DFT results

Task: estimate the r2SCAN result for the Nb-Ta-Pt-Al compound NbTa₂Pt₂Al₄ (C222, No. 21) (at 4 GPa).
Answer: mean atomic volume 16 Å3/atom

Task: estimate the PET-OMat-S (machine-learned potential) result for Hf₃ZnO (hafnium zinc oxide) (Cmcm, No. 63).
Answer: mean atomic volume 16 Å3/atom

Task: estimate the PET-MAD-S 1.6+D3(BJ) (machine-learned potential) result for xenon (Xe) (Fm3̄m, No. 225).
Answer: mean atomic volume 59 Å3/atom

Task: estimate the r2SCAN+D3(BJ) result for C₁₆H₄Cl₄N₄ (P1̄, No. 2).
Answer: mean atomic volume 13 Å3/atom
Experiment gives it a volume of 12.89 Å³/atom (296 K, diffraction).

Task: estimate the CHGNet 0.3.0 (machine-learned potential) result for Ti₂CN (C2/m, No. 12) (-1.5% uniaxial strain along [100]).
Answer: mean atomic volume 10 Å3/atom

Task: estimate the HSE06+D3 result for C₄OS₅ (Pc, No. 7).
Answer: mean atomic volume 20 Å3/atom
In the lab, it shows a volume of 18.66 Å³/atom (294 K, diffraction).

Q: What does r2SCAN give for MgCu₂TiSe₄ (magnesium copper titanium selenide) (I4̄, No. 82)?
A: The mean atomic volume is 23 Å3/atom.

Q: What does r2SCAN give for CuPdAsO (P4/nmm, No. 129) (-0.75% biaxial strain in the (001) plane)?
A: The mean atomic volume is 16 Å3/atom.

Task: estimate the r2SCAN result for Zr4HfTaMo2C8 (C2/m) (-2% biaxial strain in the (001) plane).
Answer: mean atomic volume 12 Å3/atom

Q: What does vdW-DF3-opt1 give for the Pt-Ag-Cu compound PtAgCu₂ (P2/m, No. 10)?
A: The mean atomic volume is 14 Å3/atom.

Task: estimate the r2SCAN result for SnPb₄Se₃Te₂ (R3m, No. 160) (-0.75% biaxial strain in the (11-20) plane).
Answer: mean atomic volume 31 Å3/atom

Q: What does r2SCAN give for the Fe-Pt-Ni compound FePt₃Ni₂ (P1̄, No. 2) (P-1 order)?
A: The mean atomic volume is 13 Å3/atom.

Q: What does HSE06 give for NaLi₂AgI₄ (sodium lithium silver iodide) (I4̄2m, No. 121)?
A: The mean atomic volume is 36 Å3/atom.

Q: What does PBEsol give for Cr₃GaTiSe₈ (chromium gallium titanium selenide) (R3m, No. 160) (spins parallel)?
A: The mean atomic volume is 21 Å3/atom.

Q: What does PBEsol give for Mn4FePtNi4 (P4mm)?
A: The mean atomic volume is 12 Å3/atom.

Task: estimate the r2SCAN result for the Co-Cu compound CoCu₃ (I4/mmm, No. 139).
Answer: mean atomic volume 12 Å3/atom

Q: What does r2SCAN give for Pb₂SnTi₃O₉ (lead tin titanium oxide) (P4/mmm, No. 123) (at 2 GPa)?
A: The mean atomic volume is 12 Å3/atom.

Task: estimate the PBEsol result for MnTiVO₄ (manganese titanium vanadium oxide) (Cm, No. 8).
Answer: mean atomic volume 10 Å3/atom

Task: estimate the r2SCAN result for B20 AlPt (+0.5% uniaxial strain along [110]).
Answer: mean atomic volume 15 Å3/atom

Task: estimate the PET-MAD-S 1.6 (machine-learned potential) result for ordered In₀.₂Ga₀.₂Al₀.₆Sb (R3m, No. 160) (R3m order with 14% unlike pairs).
Answer: mean atomic volume 30 Å3/atom

Task: estimate the PBEsol result for GaIn₂BN₄ (R3m, No. 160).
Answer: mean atomic volume 12 Å3/atom

Q: What does PBEsol give for LaV₂O₆ (lanthanum vanadium oxide) (C2/m, No. 12)?
A: The mean atomic volume is 15 Å3/atom.

Q: What does r2SCAN+rVV10 give for GeBiS (C2/m)?
A: The mean atomic volume is 27 Å3/atom.

Task: estimate the PBEsol result for AgCuAl₂Te₄ (silver copper aluminum telluride) (I4̄, No. 82).
Answer: mean atomic volume 28 Å3/atom